DFT results

Cs<sub>3</sub>SbS<sub>3</sub> [P2<sub>1</sub>3] | r2SCAN, of the electrons alone, at long wavelengths | double refraction: 0.000 | refractive index: 1.892
orthorhombic MgSnN<sub>2</sub> | r2SCAN, of the electrons alone, at long wavelengths | double refraction: 0.076 | refractive index: 2.347
calcite LuBO3 [R-3c] | r2SCANh, of the electrons alone, at long wavelengths | double refraction: 0.074 | refractive index: 1.774
Na2MgSiO4 [Pc] | HSE06, of the electrons alone, at long wavelengths | double refraction: 0.008 | refractive index: 1.529; vs measured: Na2MgSiO4 (isometric): refractive index 1.523 (at 589 nm)
ZnBe2Te3 [Cc] | HSEsol, of the electrons alone, at long wavelengths | double refraction: 0.018 | refractive index: 2.667
Ag2MgSiTe4 [I-4] | r2SCANh, of the electrons alone, at long wavelengths | double refraction: 0.032 | refractive index: 2.689
Ag<sub>4</sub>Bi<sub>2</sub>O<sub>5</sub> [Pnna] | r2SCANh, of the electrons alone, at long wavelengths | double refraction: 0.094 | refractive index: 2.413
In<sub>3</sub>GaSb<sub>4</sub> [P-43m] | HSEsol, of the electrons alone, at long wavelengths | double refraction: 0.000 | refractive index: 3.764
zinc-blende BAs | r2SCAN, of the electrons alone, at long wavelengths | double refraction: 0.000 | refractive index: 3.053; vs measured: refractive index 3.04 (at 908 nm, Fabry-Perot interference)
CsAg(NO3)2 [C2/m] | r2SCANh, of the electrons alone, at long wavelengths | double refraction: 0.117 | refractive index: 1.584
Ag<sub>3</sub>SbO<sub>4</sub> [P4<sub>1</sub>22] | HSE06, of the electrons alone, at long wavelengths | double refraction: 0.006 | refractive index: 2.212
Lu<sub>3</sub>TaO<sub>7</sub> [C222<sub>1</sub>] | r2SCANh, of the electrons alone, at long wavelengths | double refraction: 0.048 | refractive index: 2.021